Calculated properties

According to hybrid DFT (HSE06), a (010) slab of TiV6Mo5 (about 13 Å thick ({110} on the underlying cubic axes), with Ta for the outermost V) has a calculated bandgap energy of 0.00 eV.
At the DFT (r2SCAN) level, a (100) slab of Tc2P3 (about 10 Å thick) shows a calculated bandgap energy of 0.00 eV.
At the rVV10 level, a sheet of PdV2Te6 (C2/m) (2 layers) shows a calculated bandgap energy of 0.00 eV.
According to HISS, tetragonal ZrTiSn (I4/mmm) has a calculated bandgap energy of 0.00 eV.
According to WC, the (10-10) surface of AgAlSe2 (R-3m) (6.4 Å film) (remark: doubtful: the gap is so narrow that the bands may be crossed or inverted) has a calculated bandgap energy of 0.08 eV. In the lab, bulk AgAlSe2 (I-42d) shows a band gap of 2.7 eV (powder, diffuse reflectance).
At the HSE06+D3 level, orthorhombic SiSe (Cmc21) (remark: doubtful) shows a calculated bandgap energy of 0.66 eV.
According to hybrid DFT (HSE06), a (110)-oriented surface of tetragonal In3Te (P4/mmm) (8.3 Å film) has a calculated bandgap energy of 0.00 eV.
According to PBEsol+SOC, the (110) surface of TaVRuAl (F-43m) (4.4 Å film) has a calculated bandgap energy of 0.00 eV.
According to WC, a (100) slab of Hf2Si (about 10 Å thick) has a calculated bandgap energy of 0.00 eV.
At the DFT (r2SCAN) level, tetragonal CsKS (P4/nmm) shows a calculated bandgap energy of 2.89 eV.
According to hybrid DFT (HSE06), Mn2SnS6 (C2/m) has a calculated bandgap energy of 0.54 eV.
According to PBEsol+DMFT, cubic LiCo2Si (Fm-3m) has a calculated bandgap energy of 0.00 eV.
According to DFT (PBEsol), HfZrMoZn (P4mm) has a calculated bandgap energy of 0.00 eV.
According to DFT (PBEsol), monoclinic HfZrSe4 (Pc) has a calculated bandgap energy of 0.54 eV.
At the HSEsol+SOC level, a (110)-oriented surface of tetragonal RhPt2Ni2Al5 (P4/mmm) (6.2 Å film) shows a calculated bandgap energy of 0.00 eV.
According to HSE12+SOC, a nanosheet of monoclinic Pt2SSe2Te (P21) (3 layers) has a calculated bandgap energy of 1.58 eV.